First-principles data

At the DD-RSH-CAM level, C8H8BrNSe2 in P21, monoclinic shows a theoretical minimum direct band gap of 3.329 eV. At the HSE06 level, AlGa2In4P7 in R3m, rhombohedral shows a theoretical minimum direct band gap of 1.593 eV. According to HSE06, SnPb5S5Se in Pm, monoclinic (under uniaxial strain of +2% in the [100] direction, other dimensions fixed) has a theoretical minimum direct band gap of 1.019 eV. At the HSE06+D3 level, ZrTeSe4 in C2/m, monoclinic (-1.5% (100) biaxial strain) shows a theoretical minimum direct band gap of 1.050 eV, a mh* (harmonic average over directions) of 0.220 m_0, a ΔE vs. the undeformed cell of 4.852 meV/atom and an average in-plane normal stress (+ tensile, − compressive) of -1.905 GPa. At the HLE17 level, an ultrathin sheet of NbSe2Cl2 (uniaxially strained in-plane by -2%, normal to a shortest lattice vector) shows a theoretical minimum direct band gap of 1.483 eV. At the evGW0@r²SCAN level, NaHCl2 in Pnnm, orthorhombic (under uniaxial strain of +4.5% in the [010] direction, other dimensions fixed) shows a theoretical minimum direct band gap of 8.835 eV. At the HSE06 level, SnIn2F6 in C2/m, monoclinic shows a theoretical minimum direct band gap of 3.061 eV and a median photon energy of the optical transitions of 5.945 eV. At the HSE06 level, Na2TlInI4 in Imma shows a theoretical minimum direct band gap of 3.355 eV and a mh* (harmonic average over directions) of 1.321 m_0. According to r2SCAN, BaLaKS3 in Cmcm (on the lattice of BaLaAgS3) has a theoretical minimum direct band gap of 2.205 eV. At the PBEsol level, ZnCd4Se5 in I-4, tetragonal (-2.4% (001) biaxial strain) shows a theoretical minimum direct band gap of 0.544 eV. At the rSCAN level, BiLaO3 in P-3m1, trigonal shows a theoretical minimum direct band gap of 2.936 eV. At the HSE06 level, Ga2ZnSe4 in Fd-3m, cubic shows a theoretical minimum direct band gap of 1.551 eV. As measured, Ga2ZnSe4 (defective stannite, I-42m) has a band gap of 2.32 eV (single crystal, 298 K, optical absorption). At the r²SCAN+D3(BJ) level, AtBr2F in Cmc21, orthorhombic shows a theoretical minimum direct band gap of 1.436 eV. At the evGW@r²SCAN level, Al4Si3GeO14 in R-3m, rhombohedral (using the Sc4Si3GeO14 cell parameters) shows a theoretical minimum direct band gap of 5.551 eV and a median photon energy of the optical transitions of 13.90 eV. According to HSEsol, InCdLiSe3 in Cm, monoclinic (+2% (010) biaxial strain) has a theoretical minimum direct band gap of 1.791 eV and a mh* (harmonic average over directions) of 0.447 m_0. According to SCAN, InKCl3 in R-3, rhombohedral has a theoretical minimum direct band gap of 2.889 eV. According to SCAN, HgCd2Mg3Se6 in P3m1, trigonal has a theoretical minimum direct band gap of 1.052 eV. At the ωB97X level, montroydite (HgO) in Pnma (-2.4% biaxial strain in the (010) plane) shows a theoretical minimum direct band gap of 7.932 eV. At the r²SCAN0 level, Pb2CaBa3O8 in P-3m1, trigonal shows a theoretical minimum direct band gap of 4.412 eV. According to LDA, NbBi2KO6 in R3, rhombohedral has a theoretical minimum direct band gap of 2.974 eV. At the HSE06+D3(BJ) level, Hf3PtS8 in P-3m1 shows a theoretical minimum direct band gap of 2.255 eV. At the HSEsol level, HgAg2GeS2Se2 in Fmm2, orthorhombic shows a theoretical minimum direct band gap of 0.739 eV. According to HSE06, CdCu2SiO2Te2 in C2, monoclinic has a theoretical minimum direct band gap of 1.661 eV and a median photon energy of the optical transitions of 5.112 eV. At the rev-vdW-DF2 level, CuNCO in P21/m shows a theoretical minimum direct band gap of 2.921 eV.